First-principles data

- LiGaS2 (I-42d): B3LYP calculated band gap 4.51 eV [measured: LiGaS2 (orthorhombic Pna21): band gap 4.15 eV (single crystal, optical absorption)]
- LaHgHfP3 (P21/m): MACE-MPA-0 (machine-learned potential) formation energy -0.84 eV/atom
- Cd2Zn2SeS3 (C2): TASK electron effective mass 0.20 m_e
- Ga5Al2P3Sb4 (R3m), under biaxial strain of -1.5% in the (0001) plane: PET-OMAD-S (machine-learned potential) energy relative to the unstrained cell 4.387 meV/atom, mean in-plane stress, positive in tension -1.895 GPa
- La6Al3GaGe2 (C2): PET-MAD-S 1.6 (machine-learned potential) bulk modulus 53 GPa
- Cd7S4TeSe2 (Cm): r²SCAN formation energy -0.76 eV/atom
- CdN6 (C2), -1.2% uniaxial strain along [100]: r²SCAN+SOC calculated band gap 2.66 eV
- KAgZn3S3O (Cm): SevenNet-0 (machine-learned potential) (remark: doubtful: the cell is unstable against strain in DFT) bulk modulus 40 GPa
- Sc6Ru2LiAg3 (I4mm): r²SCAN+rVV10 calculated band gap 0.00 eV
- Cs2SnHgBr6 (R-3): vdW-DF (remark: without LO-TO splitting) highest zone-center phonon 160 cm-1
- In2Al3As3P2 (R3m), under biaxial strain of -0.5% in the (0001) plane: SevenNet-l3i5 (machine-learned potential) energy relative to the unstrained cell 0.497 meV/atom, mean in-plane stress, positive in tension -0.644 GPa
- YTiB4 (Immm), in the unit cell of YZrB4: PBEsol electron-phonon coupling constant λ 0.310, electrons' mean free path at 300 K 9.463 nm
- RuRh3 (Cmmm): r²SCAN lattice constant a 5.366 Å, lattice constant b 7.610 Å, lattice constant c 2.675 Å, density 12.46 g/cm³, mean distance to the nearest neighbour 2.675 Å
- TaW2Mo (C2/m): SevenNet-l3i5 (machine-learned potential) volume 16.5 Å³/atom
- PtAs (P-3m1): r²SCAN resistivity times mean free path, ρλ (in the basal plane) 9.426 10⁻¹⁶ Ω m², resistivity times mean free path, ρλ (along c) 14.95 10⁻¹⁶ Ω m²
- HfIr2Zn (P4/mmm): LDA density of states within about 0.2 eV of the Fermi level 0.191 states/eV per atom, mean Fermi velocity 6.109 10⁵ m/s
- CaMg5Se6 (C2/m): PET-MAD-S 1.6 (machine-learned potential) volume 21.5 Å³/atom
- B1 PbSe: PBEsol volume 28.4 Å³/atom [measured: volume 28.71 Å³/atom (diffraction)]
- Ge5Si3 (Pm): r²SCAN lowest optical phonon at the zone centre (negative if imaginary) 67.18 cm⁻¹
- ScZn2Si (P4/mmm): r²SCAN density 5.398 g/cm³, mean distance to the nearest neighbour 2.758 Å, lattice constant a 3.900 Å, lattice constant c 4.121 Å, mean distance from the Si site to its 12 nearest neighbours 2.811 Å
- CaMg2Ga4 (I4/mmm): WC calculated band gap 0.00 eV
- CoMoCu (P4/nmm), in the unit cell of TiMoCu: HSE06 calculated band gap 0.00 eV
- Sc3Pd2Al3Si (P-62m): PET-OMAD-S (machine-learned potential) elastic constant C44 64.82 GPa, Poisson's ratio (Hill average) 0.292, longitudinal speed of sound in a polycrystal 5.928 km/s, transverse speed of sound in a polycrystal 3.211 km/s, elastic Debye temperature 413.4 K
- Mg4ZnS3Se2 (R3m): optPBE-vdW volume 24.0 Å³/atom